Simulation summary

Q: What does PBE give for RuCoMnNi (Pmmm)?
A: The density is 9.668 g/cm³, the mean distance to the nearest neighbour is 2.545 Å, the lattice constant a is 3.592 Å, the lattice constant b is 3.605 Å, the lattice constant c is 3.629 Å and the mean distance from the Mn site to its 12 nearest neighbours is 2.552 Å.

Q: What does r2SCAN give for YGa₂N₃ (C2/c)?
A: The density is 6.564 g/cm³, the mean distance to the nearest neighbour is 2.090 Å, the lattice constant a is 5.356 Å, the lattice constant b is 9.837 Å, the lattice constant c is 5.402 Å and the β of the conventional cell is 106.0 °.

In experiments on TmAg2In (Fm-3m), a = 6.867 Å (diffraction).
Task: estimate the PBEsol result for L21 TmAg₂In.
Answer: density 10.14 g/cm³, mean distance to the nearest neighbour 2.983 Å, lattice constant a 6.890 Å and mean distance from the Ag site to its 8 nearest neighbours 2.983 Å

Q: What does PBEsol give for Pb₄Te₃Se (Pm3̄m) (-2% uniaxial strain along [110])?
A: The density is 8.425 g/cm³, the mean distance to the nearest neighbour is 3.165 Å, the shortest distance from Se to its first shell of neighbours is 3.165 Å, the longest distance from Se to its first shell of neighbours is 3.176 Å and the mean transverse strain is 0.672 %.

Task: estimate the PBE result for K₅NaTe₃ (P6̄2m).
Answer: density 2.462 g/cm³, mean distance to the nearest neighbour 3.297 Å, lattice constant a 9.628 Å, lattice constant c 5.052 Å and mean distance from the Te site to its first shell of neighbours 2.956 Å

Experimentally, Ba2ZrO4 (I4/mmm) has a = 4.205, c = 13.587 Å (diffraction).
Q: What does PBEsol give for K2NiF4-type Ba₂ZrO₄?
A: The density is 6.128 g/cm³, the mean distance to the nearest neighbour is 2.246 Å, the lattice constant a is 4.170 Å and the lattice constant c is 13.40 Å.

When WS2 (P63/mmc) at ambient pressure is measured, the density is 7.4 g/cm³.
Q: What does rev-vdW-DF2 give for tungstenite (tungsten disulfide) (P6₃/mmc) (at 0.5 GPa)?
A: The density is 7.716 g/cm³, the mean distance to the nearest neighbour is 2.415 Å and the shortest distance from W to another atom is 2.415 Å.

In the lab, PbTe (Fm-3m) shows a density of 8.16 g/cm³ (300 K) and a = 6.43 Å (rock salt, 15 K, synchrotron powder XRD).
Q: What does PBEsol give for rock-salt lead telluride (Fm3̄m)?
A: The density is 8.342 g/cm³, the mean distance to the nearest neighbour is 3.218 Å, the lattice constant a is 6.436 Å and the mean distance from the Pb site to its 6 nearest neighbours is 3.218 Å.

Task: estimate the PBE+D3(BJ) result for LuNaH₂F₂ (R3m).
Answer: density 5.136 g/cm³, mean distance to the nearest neighbour 2.184 Å, lattice constant a 3.748 Å, lattice constant c 18.98 Å and mean distance from the Na site to its 3 nearest neighbours 2.398 Å

Task: estimate the PBEsol result for Sb₃Ga₂P₅ (R3m).
Answer: density 4.367 g/cm³, mean distance to the nearest neighbour 2.474 Å, lattice constant a 3.790 Å, lattice constant c 60.48 Å and mean distance from the Sb site to its 4 nearest neighbours 2.753 Å

Q: What does PBE+D3(BJ) give for NbSeTe (P3̄m1)?
A: The density is 7.090 g/cm³ and the mean distance to the nearest neighbour is 2.656 Å.

Task: estimate the PBE+D3(BJ) result for B₂NSb (Amm2).
Answer: density 4.828 g/cm³, mean distance to the nearest neighbour 1.632 Å, lattice constant a 2.876 Å, lattice constant b 6.505 Å, lattice constant c 5.786 Å and mean distance from the Sb site to its 3 nearest neighbours 2.150 Å

Q: What does PBE give for Na3PO4 (I-42m)?
A: The density is 2.420 g/cm³, the mean distance to the nearest neighbour is 1.850 Å, the lattice constant a is 4.966 Å, the lattice constant c is 9.124 Å and the mean distance from the P site to its 4 nearest neighbours is 1.566 Å.

As measured, ZnY (Pm-3m) has a = 3.577 Å.
Task: estimate the PBE result for B2 ZnY.
Answer: density 5.586 g/cm³, mean distance to the nearest neighbour 3.100 Å, lattice constant a 3.580 Å and mean distance from the Y site to its 8 nearest neighbours 3.100 Å

Q: What does PBEsol give for Li₃SbO₃ (I4̄3m)?
A: The density is 4.033 g/cm³, the mean distance to the nearest neighbour is 1.913 Å, the lattice constant a is 8.562 Å and the mean distance from the Li site to its 5 nearest neighbours is 2.118 Å.

Task: estimate the PBEsol result for YGaS₃ (R3c) (at 0.5 GPa).
Answer: density 3.566 g/cm³ and mean distance from the Y site to its 6 nearest neighbours 2.701 Å

Q: What does PBE give for HfTi3VN5 (R3m)?
A: The density is 7.466 g/cm³, the mean distance to the nearest neighbour is 2.132 Å, the lattice constant a is 3.040 Å, the lattice constant c is 36.94 Å and the mean distance from the V site to its 6 nearest neighbours is 2.103 Å.

Task: estimate the PBEsol result for NiAg (Pm-3m).
Answer: density 10.29 g/cm³, mean distance to the nearest neighbour 2.595 Å, lattice constant a 2.996 Å and shortest distance from Ag to another atom 2.595 Å

In experiments on CaCl2 (orthorhombic, Pnnm), the density is 2.17 g/cm³ (calculated from measured cell, X-ray density).
Task: estimate the PBE+D3(BJ) result for CaCl₂ (calcium chloride) (R3̄m).
Answer: density 2.253 g/cm³, mean distance to the nearest neighbour 2.745 Å, lattice constant a 4.111 Å, lattice constant c 16.76 Å and mean distance from the Ca site to its 6 nearest neighbours 2.745 Å

Task: estimate the PBE result for HfIrSi2 (Pmn21).
Answer: density 11.51 g/cm³, mean distance to the nearest neighbour 2.550 Å, lattice constant a 4.038 Å, lattice constant b 5.772 Å, lattice constant c 5.284 Å and mean distance from the Hf site to its 15 nearest neighbours 3.062 Å

Task: estimate the PBE result for La₂LuAlO₆ (R3).
Answer: density 6.741 g/cm³, mean distance to the nearest neighbour 2.083 Å, lattice constant a 5.675 Å, lattice constant c 15.26 Å and mean distance from the La site to its 6 nearest neighbours 2.463 Å

Q: What does PBE give for TiZrCrN3 (P3m1)?
A: The density is 6.359 g/cm³, the mean distance to the nearest neighbour is 2.141 Å, the lattice constant a is 3.099 Å, the lattice constant c is 7.317 Å and the mean distance from the Ti site to its 6 nearest neighbours is 2.149 Å.

In the lab, Fe4N (Pm-3m) shows a density of 7.21 g/cm³ (roaldite, γ') and a = 3.797 Å (γ', 293 K).
Task: estimate the PBEsol result for Fe₄N (tetrairon nitride) (Pm3̄m).
Answer: density 7.783 g/cm³, mean distance to the nearest neighbour 2.003 Å, lattice constant a 3.700 Å and mean distance from the Fe site to its first shell of neighbours 2.361 Å

Task: estimate the PBEsol result for 2H-copper indium oxide.
Answer: density 6.380 g/cm³, mean distance to the nearest neighbour 1.915 Å, lattice constant a 3.310 Å, lattice constant c 11.54 Å and mean distance from the In site to its 6 nearest neighbours 2.185 Å

Measurements on SiC (6H, P63mc) find a density of 3210 kg/m³, or 3.21 g/cm³ (300 K).
Task: estimate the PBEsol result for SiC (silicon carbide) (Cm).
Answer: density 3.194 g/cm³, mean distance to the nearest neighbour 1.741 Å, lattice constant a 10.92 Å, lattice constant b 2.785 Å, lattice constant c 4.517 Å and β of the conventional cell 114.4 °

Task: estimate the PBE result for NiHfTa₂O₈ (P2).
Answer: density 8.568 g/cm³, mean distance to the nearest neighbour 1.972 Å, lattice constant a 4.781 Å, lattice constant b 5.753 Å, lattice constant c 5.123 Å and β of the conventional cell 90.75 °

Experiment gives unstrained PrN (NaCl type, Fm-3m) a density of 7.467 g/cm³.
Task: estimate the PBEsol result for PrN (praseodymium nitride) (Fm3̄m) (+1% biaxial strain in the (001) plane).
Answer: density 8.244 g/cm³, mean distance to the nearest neighbour 2.471 Å, shortest distance from Pr to its first shell of neighbours 2.471 Å, longest distance from Pr to its first shell of neighbours 2.512 Å and strain normal to the (001) plane -0.651 %

Task: estimate the r2SCAN result for K₂La₂Si₃O₁₀ (I4/mmm).
Answer: density 5.084 g/cm³, mean distance to the nearest neighbour 1.936 Å, lattice constant a 3.581 Å, lattice constant c 30.58 Å and mean distance from the K site to its 5 nearest neighbours 2.628 Å

Task: estimate the LDA result for Ti3Cu2Ag (Pmmn).
Answer: density 7.369 g/cm³, mean distance to the nearest neighbour 2.567 Å, lattice constant a 3.095 Å, lattice constant b 9.283 Å, lattice constant c 5.937 Å and mean distance from the Ag site to its 13 nearest neighbours 2.784 Å

Task: estimate the LDA result for Mg₈S₇Se (P3m1).
Answer: density 2.322 g/cm³, mean distance to the nearest neighbour 2.427 Å, lattice constant a 3.982 Å, lattice constant c 25.91 Å and mean distance from the Mg site to its 4 nearest neighbours 2.436 Å

As measured, LiH (Fm-3m) has a density of 0.776 g/cm³ (cubic, 298 K) and a = 4.083 Å (fcc).
Q: What does PBE give for B1 lithium hydride?
A: The density is 0.826 g/cm³, the mean distance to the nearest neighbour is 1.999 Å, the lattice constant a is 3.998 Å and the mean distance from the Li site to its 6 nearest neighbours is 1.999 Å.

Task: estimate the PBE result for TaSiC2 (P63mc) (P3m1 order with 50% unlike pairs).
Answer: density 7.779 g/cm³ and mean distance to the nearest neighbour 1.969 Å